DFT results

Task: estimate the r2SCAN result for monoclinic In5TiZr6 (space group P2/m).
Answer: shortest Zr–In bond length 3.06 angstrom and shortest Zr–Ti bond length 3.08 angstrom

Task: estimate the r²SCAN+rVV10 result for rhombohedral InPdCa2 (space group R3m).
Answer: In quadrupolar coupling constant C_Q (absolute value) 178 MHz and highest In NQR frequency 29.7 MHz

Task: estimate the r²SCAN+rVV10 result for KGeBr3 (space group Pna21).
Answer: average net Bader charge per K atom 0.86 e, average net Bader charge per Ge atom 0.98 e and average net Bader charge per Br atom -0.61 e

Q: What does r²SCAN+rVV10 give for rhombohedral Ga2KCsBr8 (space group R-3)?
A: The enthalpy of formation is -1.38 eV/atom.

Q: What does r2SCAN give for tetragonal TaLiO3 (space group P4mm)?
A: The avg. Bader vol. (Li) is 3.8 Å3, the avg. Bader vol. (Ta) is 9.2 Å3 and the avg. Bader vol. (O) is 16.1 Å3.

Q: What does r2SCAN give for monoclinic GaIr2La2 (space group C2/c)?
A: The avg. Bader vol. (La) is 21.6 Å3, the avg. Bader vol. (Ir) is 24.7 Å3 and the avg. Bader vol. (Ga) is 18.4 Å3.

Task: estimate the r2SCAN result for orthorhombic Ir3Ni13 (space group Amm2).
Answer: 3d-projected electron count per Ni site in the occupied bands 8.8, occupied Ni 3d band center relative to the Fermi level -2.33 eV, 5d-projected electron count per Ir site in the occupied bands 8.0 and occupied Ir 5d band center relative to the Fermi level -3.69 eV

Q: What does r²SCAN shifted to the HSE06 gap give for monoclinic Al3PuB4O12 (space group C2)?
A: The direct-transition absorption onset at α = 1 × 10⁴ cm⁻¹ is 3.75 eV, the computed absorption onset relative to the band gap is 0.07 eV, the direct-transition absorption onset at α = 10 × 10⁴ cm⁻¹ is 6.78 eV, the 589 nm absorption coefficient due to k-conserving transitions is 0.00 per μm and the ideal solar conversion efficiency of a 0.5 micron thick PV cell without phonon-assisted absorption is 0.3 %.

Q: What does r2SCAN give for orthorhombic AlRuY (space group Pnma)?
A: The ρλ figure of merit along the worst transport axis is 22.2 ×10⁻¹⁶ Ω m².

Task: estimate the r²SCAN+rVV10 result for monoclinic ZrAg3Br7 (space group Cm).
Answer: electron effective mass 1.30 m0

Q: What does r²SCAN+rVV10 give for triclinic YPSe4 (space group P-1)?
A: The 4d-projected electron count per Y site in the occupied bands is 1.7, the 3p-projected electron count per P site in the occupied bands is 2.9, the 4p-projected electron count per Se site in the occupied bands is 4.4 and the occupied Se 4p band center relative to the valence band maximum is -2.23 eV.

Q: What does r²SCAN+rVV10 give for monoclinic C5H5ClNO4Re (space group P21/c)?
A: The volume per atom is 11.9 Å^3/atom.
Measurements on C5H5ClNO4Re (P21/c) find a volume of 12.49 Å³/atom (170 K, diffraction).

Q: What does r2SCAN give for rhombohedral Zn2Co7La3 (space group R-3m)?
A: The K_0 is 90 GPa.

Q: What does r2SCAN give for hexagonal Al3IrNi2Zr3 (space group P-62m)?
A: The shortest Ir–Al bond length is 2.54 angstrom, the shortest Ni–Al bond length is 2.58 angstrom and the shortest Zr–Ni bond length is 2.76 angstrom.

Q: What does r²SCAN+U give for monoclinic MoGa2ScO6 (space group C2/c)?
A: The electron effective mass is 0.47 m0.

Q: What does r²SCAN+U+rVV10 give for monoclinic MnF4 (space group P21/c)?
A: The avg. Bader vol. (Mn) is 6.4 Å3 and the avg. Bader vol. (F) is 13.0 Å3.

Q: What does r2SCAN give for monoclinic Au4CuMg (space group C2/m)?
A: The real permittivity ε′ at 633 nm is -14 and the optical dielectric constant (imaginary part, 633 nm) is 8.1.

Task: estimate the r2SCAN result for Sc6PtGa5 (space group Cmmm).
Answer: real permittivity ε′ at 633 nm -0.05 and optical dielectric constant (imaginary part, 633 nm) 21

Task: estimate the r2SCAN result for Ba2CuGa7 (space group P4mm).
Answer: electronic DOS at the Fermi energy 0.30 per eV per atom

Q: What does HSE06 give for BaBe2MnF8 (space group C2/m)?
A: The computed direct band gap is 5.94 eV.

Task: estimate the r2SCAN result for Fe7Al12 (space group P-1).
Answer: volume per atom 13.6 Å^3/atom

Task: estimate the HSE06 result for SrAc2H4S2 (space group I4/mmm).
Answer: computed energy gap 2.24 eV

Task: estimate the r²SCAN+U result for WO(AsO4) (space group C2/c).
Answer: 5d-projected electron count per W site in the occupied bands 3.2, occupied W 5d band center relative to the valence band maximum -5.18 eV, 4s-projected electron count per As site in the occupied bands 0.5, occupied As 4s band center relative to the valence band maximum -10.73 eV, 4p-projected electron count per As site in the occupied bands 1.1 and occupied As 4p band center relative to the valence band maximum -6.78 eV

Q: What does r²SCAN+rVV10 give for CsYBeTe3 (space group Cmcm)?
A: The avg. Bader vol. (Cs) is 39.2 Å3, the avg. Bader vol. (Y) is 15.9 Å3, the avg. Bader vol. (Be) is 3.6 Å3 and the avg. Bader vol. (Te) is 49.7 Å3.